At the r2SCAN+rVV10 level, In4AlN3P2 (#160) shows a mean atomic volume of 17.9 Å^3/atom.

According to DFT-HSE06, Ta3Mo3C4N2 (P2) has a density of states within about 0.4 eV of the Fermi energy of 0.272 states/eV per atom and a mixing energy relative to TaMoN2 and TaMoC2 in the Pmm2 structure of -137.4 meV/atom.

According to PET-OMat-S (machine-learned potential), the (110) surface of Pd4AuZn5 (P4/mmm) (8.1 Å film) has a surface energy γ of 1.10 J/m².

At the WC level, a (10-11) film of MgZr2 (ca. 14 Å thick, outermost magnesium exchanged for cadmium) shows an E_vac − EF of 3.50 eV.

According to DFT-r2SCAN, antimony replacing selenium (site 1 of 4) in Zn3In2Se6 (#146) (substitution level 1/18) has a cell length a of 7.010 Å, a lattice parameter c of 20.21 Å, an average bond length at the dopant site (4 nearest neighbors) of 2.648 Å and a relative change in volume per atom of 1.202 %.

At the SG4 level, tin replacing antimony (5-fold site) in Sr2Rh4BiSb3 (#21) (substitution level 1/9) shows a density of states within about 0.4 eV of the Fermi energy of 0.659 states/eV per atom.

According to DFT-r2SCAN, Sc3AsS2 (#12) has a cell length a of 6.498 Å, a b of 11.23 Å and a lattice parameter c of 3.753 Å.

At the optB88-vdW level, La2CuZnSi2 (#187) shows a density of states within about 0.4 eV of the Fermi energy of 0.679 states/eV per atom.

At the DFT-HSE06 level, a sheet of VNICl3 shows a valence band maximum below the vacuum level of 7.43 eV.

At the DFT-r2SCAN level, the (110) surface of Nb2CrRu (P4/mmm) (6.6 Å film) shows a density of states within about 0.2 eV of the Fermi energy of 0.697 states/eV per atom, a spin polarisation in the vicinity of the Fermi level of -20.58 % and a maximum atom-resolved spin moment of 2.992 μ_B.

At the MACE-MPA-0 (machine-learned potential) level, a neutral As vacancy (8-fold site) in NpAs2 (P4/nmm) (24-atom cell, As-rich) shows a formation energy E_f of 1.63 eV.

According to r2SCAN+rVV10, Zr2Pt3PdSi4 (#115) has a density of states within about 0.4 eV of the Fermi energy of 0.354 states/eV per atom.

According to HISS, a neutral native tellurium interstitial in ordered PbSe0.75Te0.25 (#139) (supercell of 32 atoms) has a calculated maximum bandgap in the neighbourhood of the Fermi energy of 0.730 eV and a calculated ε(lowest unoccupied) − ε(highest occupied) of 0.730 eV.

Experimentally, HgSe (F-43m) has a band gap of 0.0 eV (zero-gap material). According to revM11, zincblende mercury selenide has a calculated band gap of 3.34 eV.

At the DFT-HSE06 level, the (10-10) facet of Sr2CaO3 (#164) (slab thickness = 12.3 Å) shows a surface energy γ of 1.62 J/m².

According to DFT-r2SCAN, the (11-20) surface of CsNaPH (P3m1) (10.2 Å film) has a calculated Eg (direct) of 1.321 eV.

At the vdW-DF-cx level, sulfur replacing selenium (site 1 of 4) in HfSn3Se8 (#2) (substitution level 1/16) (remark: doubtful: it includes the strain energy of another functional's geometry) shows a substitution energy of -0.46 eV.

When TeO2 (P41212) is measured, the band gap is 3.58 eV (powder, 295 K, diffuse reflectance). At the HSE03 level, alpha-TeO2 (P41212) shows a calculated band gap of 3.92 eV.

At the r2SCAN+D3(BJ) level, Po6Bi4As2Se3 (#12) shows a formation energy from the elements of -0.17 eV per atom.

At the DFT-PBEsol level, W substituting for Nb in Zr3NbC2N2 (P-6m2) (1 in 4) shows a substitution energy of 0.89 eV.

According to HSE12s, the (110) facet of Rh2ZnGe (#225) (slab thickness = 8.4 Å) has a density of states within about 0.2 eV of the Fermi energy of 0.348 states/eV per atom.

According to DFT-PBEsol, nickel replacing titanium in A15 Ti3Au (substitution level 1/24) has a density of states within about 0.4 eV of the Fermi energy of 1.042 states/eV per atom.

At the r2SCAN+rVV10 level, BaLa2Se3 (#164) shows a formation energy from the elements of -2.30 eV per atom.

At the DFT-r2SCAN level, AgLiCdSiSeS3 (#1) (remark: doubtful) shows a directionally averaged hole effective mass (harmonic mean) of 0.996 m_0.